First-principles data

Na2CaZrO4 (space group P1) by PBEsol → volume 12.9 Å³ per atom
BaPbH6 (space group R-3m, no. 166), under 4 GPa pressure by MACE-MPA-0 (machine-learned potential) → volume 12.7 Å³ per atom
GaInN2 (space group Cm) by PBEsol → volume 11.1 Å³ per atom
WGa4 (space group Immm, no. 71) by PBE → volume 17.7 Å³ per atom
CaGa2 (space group Fd-3m, no. 227) by PBEsol → volume 20.0 Å³ per atom
KLiTe2 (space group P6_3/mmc, no. 194), under 3 GPa pressure by r²SCAN → volume 31.0 Å³ per atom
InSnTe2 (space group P4/mmm, no. 123) by MACE-MPA-0 (machine-learned potential) → volume 32.1 Å³ per atom
BAl7N8 (space group P3m1, no. 156) by PBEsol → volume 9.9 Å³ per atom
Hf2VC3 (space group I4/mmm) by WC → volume 11.3 Å³ per atom
VAl3O6 (space group R3, no. 146), biaxially strained by -1% in the (0001) plane by PET-OMat-S (machine-learned potential) → volume 9.1 Å³ per atom
SnSSe (space group P3m1, no. 156), biaxially strained by -2.4% in the (0001) plane by rev-vdW-DF2 → volume 24.0 Å³ per atom
Sn2SSe3 (space group P-3m1, no. 164) by PBE+D3(BJ) → volume 23.6 Å³ per atom
ZnO (zinc oxide) (space group P4/nmm, no. 129) by rVV10 → volume 13.8 Å³ per atom [experimental value: ZnO (P63mc): volume 11.90 Å³/atom (293 K, diffraction)]
Co3NiSn4 (space group R3) by PBE → volume 16.0 Å³ per atom
Bi2Sb2Se3Te3 (space group Cm, no. 8), under 3 GPa pressure by PBE+D3(BJ) → volume 28.1 Å³ per atom
CoFeNi2 (space group P4mm) by MACE-MPA-0 (machine-learned potential) → volume 11.2 Å³ per atom
MoWB2 (space group I4_1md, no. 109) by MACE-MPA-0 (machine-learned potential) → volume 10.5 Å³ per atom
wurtzite cadmium sulfide (space group P6_3mc, no. 186), wurtzite input cell by Stillinger-Weber (force field) → volume 24.8 Å³ per atom [experimental value: volume 25.12 Å³/atom (diffraction)]
Zn5S4Se (space group R3m), at 6 GPa by Stillinger-Weber (force field) → volume 19.3 Å³ per atom
PdGe2 (space group I4/mcm) by SevenNet-0 (machine-learned potential) → volume 17.3 Å³ per atom
Hf2SeSF4 (space group P4/mmm, no. 123) by CHGNet 0.3.0 (machine-learned potential) → volume 22.1 Å³ per atom
SiO2 (silica) (space group P6_222, no. 180) by PBE+D3(BJ) → volume 13.9 Å³ per atom [experimental value: volume 13.23 Å³/atom (diffraction)]
TaNbC2 (space group P-6m2), at 3 GPa by PBE → volume 11.1 Å³ per atom
cubic zirconia by PBE → volume 11.2 Å³ per atom [experimental value: volume 10.99 Å³/atom (diffraction)]